DFT results

When BeGeAs₂ (I4̄2d) is calculated with HSE06, the cell volume per atom is 19.7 Å^3/atom.

We ran r²SCAN on iron (P2/m) and found that its cell volume per atom is 12.0 Å^3/atom. Experiment gives Fe (Im-3m) a volume of 11.78 Å³/atom (diffraction).

We ran r2SCAN+rVV10 on BaIr₂B₂ (I4/mmm) and found that its cell volume per atom is 17.5 Å^3/atom.

When CaPd₆Ag (P6₃/mmc) is calculated with r²SCAN, the cell volume per atom is 16.1 Å^3/atom.

When LaAcAl2O6 (Fm-3m) is calculated with r²SCAN, the cell volume per atom is 11.2 Å^3/atom.

When Cd₃Zn₇Al₄Se₁₅ (P1) is calculated with r²SCAN, the cell volume per atom is 24.6 Å^3/atom.

We ran r²SCAN on Ta₂CSe (P3̄m1) and found that its cell volume per atom is 16.3 Å^3/atom.

We ran HSEsol on La₃BiO₆ (R3̄) and found that its cell volume per atom is 17.6 Å^3/atom.

When Ba₂La₅As₃S₄ (R3̄m) is calculated with r²SCAN, the cell volume per atom is 29.3 Å^3/atom.

We ran r2SCAN+rVV10 on arsenic triiodide (P3̄) and found that its cell volume per atom is 38.5 Å^3/atom. In experiments on AsI3 (R-3), the volume is 40.19 Å³/atom (diffraction).

We ran r²SCAN on CuTi₁₅C₆N₁₀ (Im3̄m) (spin-restricted) and found that its cell volume per atom is 9.7 Å^3/atom.

When Hf₂ZrN₂ (R3̄m) is calculated with r²SCAN, the cell volume per atom is 14.1 Å^3/atom.

We ran r2SCAN+rVV10 on CsSc₂As₂ (I4/mmm) and found that its cell volume per atom is 31.7 Å^3/atom.

When Zr₄O₆(OH)₄·H₂O (C2/c) is calculated with r²SCAN, the cell volume per atom is 9.5 Å^3/atom.

We ran r2SCAN+rVV10 on Ga₂Al₂Ge₄TeSe₃ (P2/m) and found that its cell volume per atom is 25.1 Å^3/atom.

We ran r²SCAN on NaMgCd₃InO₆ (C2) and found that its cell volume per atom is 12.1 Å^3/atom.